DFT results

- Fe2Co (space group I4/mmm): r²SCAN volume 12 Å³ per atom
- tetragonal Rh2VSb (space group I4/mmm, tetragonal): r²SCAN volume 15 Å³ per atom
- monoclinic BaSrTiO4 (space group C2/m, monoclinic): r²SCAN volume 17 Å³ per atom
- trigonal NaBaGaH6 (space group P3m1, trigonal), treated as non-magnetic: r²SCAN volume 12 Å³ per atom
- hexagonal Ti2Sb (space group P6_3/mmc, hexagonal): GGA-PBEsol volume 18 Å³ per atom
- alpha-CuAlCl4: GGA-PBE volume 27 Å³ per atom; vs experiment: CuAlCl4 (Pna21): volume 25.06 Å³/atom (293 K, diffraction)
- AgMnF5 (space group C2/c): r2SCAN+U volume 14 Å³ per atom
- PtBiSb (space group P213): r2SCAN+rVV10 volume 24 Å³ per atom